## RbKLi2Se2 [P4mm], +3% biaxial strain in the (110) plane
DFT-r2SCAN results
cell volume per atom: 26.8 Å³/atom

## Bi1 Cs1 F6 Rb2 [R3]
mBEEF results
formation enthalpy: -2.84 eV atom⁻¹

## delafossite copper indium oxide [R-3m], uniaxial strain ∥ [11-20]: +0.75%
HISS results
remark: without LO-TO splitting
highest-frequency Γ mode without LO–TO splitting: 704 cm^-1
measured: unstrained CuInO2 (3-layer polytype, R-3m): highest zone-centre phonon = 678 cm⁻¹ (powder, Raman)

## Cl2 Hf1 I4 K2 [C2/m]
PET-OMat-S+D3(BJ) (machine-learned potential) results
formation enthalpy: -1.75 eV atom⁻¹

## Ag1 Ga1 Sn1 [Fmmm]
DFT-PBEsol results
lowest zone-centre optic mode frequency (negative when imaginary): 27.00 cm^-1

## AgMnCdAlO4 [I-4]
PBEsol+SOC results
remark: doubtful: it includes the strain energy of another functional's geometry
mixing energy relative to AgCd2AlO4 and AgMn2AlO4 in the I-42m structure: -13.50 meV atom⁻¹

## face-centered cubic gold, uniaxial strain ∥ [110]: +2%
DFT-r2SCAN results
ρ: 18.59 g cm⁻³
average nearest-neighbour interatomic distance: 2.908 Å
minimum distance from Au to its nearest neighbors: 2.908 Å
longest Au–X distance (X = first-shell neighbor): 2.975 Å
mean transverse normal strain: -0.827 %
measured: unstrained Au (fcc, Fm-3m): density = 19.32 g/cm³ (273 K)

## As2 Ba1 Hg1 Sr1 [Cmc2_1]
DFT-r2SCAN results
harmonic mean of the directional hole effective masses: 0.214 m_e